DFT results

Task: estimate the GGA-PBE result for Al [Fm-3m] (under 3 GPa pressure).
Answer: density of electronic states g(E) within roughly 0.2 eV on either side of the Fermi level 0.385 states/eV per atom, mean Fermi speed 14.89 10⁵ m/s, isotropically averaged Drude plasma energy 12.44 eV and directionally averaged resistivity–mean free path product 5.002 10⁻¹⁶ Ω m²
As measured, Al (Fm-3m) at ambient pressure has a product of resistivity and mean free path of 7.6 10⁻¹⁶ Ω m² (single crystal, by Fuchs' model, residual resistivity against thickness). As measured, Al (fcc, Fm-3m) at ambient pressure has a plasma energy of 14.75 eV (optical).